With PBE, we obtain for tetragonal Cd3Al in #123 a volume per atom of 21.4 Å^3/atom.
With PBE, we obtain for trigonal GaNb2AsS4 in #164 a volume per atom of 19.8 Å^3/atom.
As measured, CoSi2 (Fm-3m) at ambient pressure has a volume of 12.87 Å³/atom (diffraction). Calculations on fluorite-type cobalt disilicide in #225 (at 6 GPa) with SCAN yield a volume per atom of 12.1 Å^3/atom.
With PET-MAD-S 1.6 (machine-learned potential), we obtain for V2SeS in P-6m2 a volume per atom of 14.3 Å^3/atom.
Calculations on tetragonal LaNi2Ge2 in #139 with MACE-MPA-0 (machine-learned potential) yield a volume per atom of 17.5 Å^3/atom.
With rev-vdW-DF2, we obtain for hexagonal ordered Ta0.5Nb0.5WTe4 in #187 a volume per atom of 26.3 Å^3/atom.
Calculations on MgZnTe2 in P-4m2 with PBEsol yield a volume per atom of 30.5 Å^3/atom.
Calculations on tetragonal ordered Ga0.5Al0.5P in #115 with r2SCAN yield a volume per atom of 20.6 Å^3/atom.
Calculations on trigonal Zr4Nb2C3N3 in #156 with PBEsol yield a volume per atom of 11.7 Å^3/atom.
Calculations on WHfS4 in I-4 with MACE-MPA-0 (machine-learned potential) yield a volume per atom of 26.0 Å^3/atom.
With PBE, we obtain for rhombohedral LaCeH6 in #166 ((11-20) biaxial strain, ε = +1.5%) a volume per atom of 10.7 Å^3/atom.
As measured, unstrained Ag3BO3 (R-3c) has a volume of 13.59 Å³/atom (diffraction). Calculations on rhombohedral silver(I) orthoborate in #167 ((0001) biaxial strain, ε = +1.5%) with PET-OMAD-S (machine-learned potential) (remark: doubtful: it relaxed to a cell whose proportions differ from the given one's by over 8%) yield a volume per atom of 13.1 Å^3/atom.
With PET-OMAD-S (machine-learned potential), we obtain for monoclinic ordered Ga0.25Al0.75P0.5As0.5 in #6 (+2.4% [001] uniaxial strain) a volume per atom of 21.8 Å^3/atom.
Calculations on trigonal AlVC2 in #156 (+1% [0001] uniaxial strain) with PBEsol yield a volume per atom of 10.5 Å^3/atom.
Calculations on Cs2Rb3Fe3O6 in I-42d with PBE+U yield a volume per atom of 21.8 Å^3/atom.
With PBE, we obtain for InAl4BN6 in Cm (at 3 GPa) a volume per atom of 10.5 Å^3/atom.